DFT results

[PBEsol+SOC] Pd2Au3CoIn3 (P-62m), at 5 GPa: magnetic moment per atom = 0.2 μB/atom
[MACE-MPA-0 (machine-learned potential)] YLiO2 (P63/mmc): wavenumber of the lowest-lying optical phonon at the Brillouin zone centre (negative if imaginary) = 16.20 cm-1
[PBEsol] ZnAl4As4Se (R3m): bulk modulus = 70 GPa
[optB88-vdW] LaIrPb2 (Cmcm): density of electronic states g(E) within roughly 0.2 eV on either side of the Fermi level = 0.573 states/eV per atom
[HSEsol] Ga2Al2PSb3 (C2): calculated band gap E_g = 1.4 eV
[BEEF-vdW] Au2CdGeTe4 (Amm2): formation energy per atom = -0.1 eV per atom
[PET-OMAD-S+D3(BJ) (machine-learned potential)] InGa7Te2Se6 (P3m1), at a pressure of 6 GPa: atomic volume = 22 Å³ per atom
[PET-OMat-S (machine-learned potential)] Ni2Cu5 (R-3m): stiffness matrix element C44 = 49.48 GPa, Poisson's ratio from the Hill-averaged bulk and shear moduli = 0.329, longitudinal sound velocity v_l (polycrystalline) = 5.155 km s⁻¹, S-wave velocity of the polycrystalline material = 2.601 km s⁻¹, θ_D from the mean sound velocity = 385.1 K
[PBEsol] MnCoGe (I4mm): density of electronic states g(E) within roughly 0.2 eV on either side of the Fermi level = 0.745 states/eV per atom, Fermi-surface average of v_F = 2.767 10⁵ m/s, spin polarisation in the vicinity of the Fermi level = -12.66 %, shear modulus (VRH average) = 62.38 GPa, Young's modulus (Voigt–Reuss–Hill average) = 167.0 GPa, stiffness matrix element C11 = 224.8 GPa
[PBEsol] FePdSb (P4/nmm): calculated band gap E_g = 0.0 eV
[r²SCAN] GaAl4N2As3 (I-4m2), at a pressure of 6 GPa: unit-cell edge length a = 3.622 Å, cell length c = 24.37 Å, volumetric mass density = 4.470 g/cm3, average nearest-neighbor distance = 2.126 Å, smallest first-neighbour distance of arsenic = 2.332 Å, maximum first-shell As–neighbour separation r_max = 2.351 Å
[PET-OMat-S (machine-learned potential)] YNi2Cd (P63/mmc): stiffness matrix element C44 = 37.88 GPa, Poisson's ratio from the Hill-averaged bulk and shear moduli = 0.349, longitudinal sound velocity v_l (polycrystalline) = 4.271 km s⁻¹, S-wave velocity of the polycrystalline material = 2.056 km s⁻¹, θ_D from the mean sound velocity = 264.3 K
[r2SCAN+D3(BJ)] TiTa2WS8 (P2/m): volumetric mass density = 6.224 g/cm3, average nearest-neighbor distance = 2.430 Å, unit-cell edge length a = 5.787 Å, b = 3.339 Å, cell length c = 11.74 Å, lattice angle β of the conventional cell = 90.06 °
[PET-MAD-S 1.6+D3(BJ) (machine-learned potential)] B2Al4P3Sb3 (P-4m2): stiffness matrix element C44 = 56.31 GPa, Poisson's ratio from the Hill-averaged bulk and shear moduli = 0.263, H_V (empirical estimate) = 6.619 GPa, longitudinal sound velocity v_l (polycrystalline) = 5.909 km s⁻¹, S-wave velocity of the polycrystalline material = 3.353 km s⁻¹, θ_D from the mean sound velocity = 403.2 K
[vdW-DF-C09] MgTiHgGa (Pmmm): S-wave velocity of the polycrystalline material = 2.577 km s⁻¹, θ_D from the mean sound velocity = 329.6 K
[GAM] Pb2SeTe (R-3m): calculated band gap E_g = 0.9 eV [measured: PbSe0.5Te0.5 (alloy, Fm-3m): band gap 0.3 eV (300 K, optical gap)]
[PBEsol+SOC] Be8HfSc3 (Fmmm): calculated band gap E_g = 0.0 eV
[PBEsol] Hf5Zr3N8 (P2/m), biaxially strained by -0.75% in the (001) plane: density of electronic states g(E) within roughly 0.4 eV on either side of the Fermi level = 0.282 states/eV per atom, energy relative to the unstrained structure = 2.108 meV atom⁻¹, half-trace of the in-plane stress tensor (compression negative) = -3.750 GPa
[PBEsol+DMFT] WCo2Ni (P4/mmm): largest persistent d-electron local moment in the paramagnet = 0.080 μ_B, maximum instantaneous local moment of a d shell = 1.447 μ_B, quasiparticle mass enhancement factor m*/m_b = 1.248
[PBEsol] La4NiPdSn8 (Cm): atomic volume = 26 Å³ per atom
[r2SCAN+SOC] TiRh4Zn2Ge (P4/mmm): density of electronic states g(E) within roughly 0.2 eV on either side of the Fermi level = 0.285 states/eV per atom
[PBEsol] CuCa2GaTe4 (I-42m): effective mass of electrons = 0.16 mₑ
[r²SCAN] Ag2HgGeSe4 (Pmn21), biaxially strained by +2% in the (001) plane: energy relative to the unstrained structure = 4.636 meV atom⁻¹, half-trace of the in-plane stress tensor (compression negative) = 1.450 GPa
[optB86b-vdW] alpha-WO3 (P4/nmm): formation energy per atom = -2.3 eV per atom [measured: WO3 (α): formation enthalpy -842.9 kJ/mol, or -2.184 eV/atom (298 K)]
[PBEsol] NiCu2Sn4 (R-3m): formation energy per atom = -0.1 eV per atom
[PET-OMat-S (machine-learned potential)] wurtzite CdO (P63mc) (remark: without LO-TO splitting): maximum zone-center phonon frequency (no LO-TO splitting) = 427 cm-1 [measured: CdO (rocksalt, Fm-3m): highest zone-centre phonon 262 cm⁻¹ (infrared measurements)]
[vdW-DF2] Sc5Pt4Li (P4/mmm), -1.6% biaxial strain in the (001) plane: calculated band gap E_g = 0.0 eV
[PBEsol] In4ZnS3 (P2/c): atomic volume = 22 Å³ per atom
[r²SCAN] CuGeSiP3 (Cc): effective mass of electrons = 0.30 mₑ
[PBEsol] MnFe4Ni3 (Pmm2) (remark: doubtful): density of electronic states g(E) within roughly 0.2 eV on either side of the Fermi level = 1.067 states/eV per atom, spin polarisation in the vicinity of the Fermi level = -8.26 %, maximum local spin moment = 2.585 μ_B
[rev-vdW-DF2] SnCdSeTe (P21/m), in the SnGeSeTe lattice: density of electronic states g(E) within roughly 0.2 eV on either side of the Fermi level = 0.117 states/eV per atom
[DD-r2SCANH] α-CF4 (C2/c), at 2 GPa: calculated band gap E_g = 17.3 eV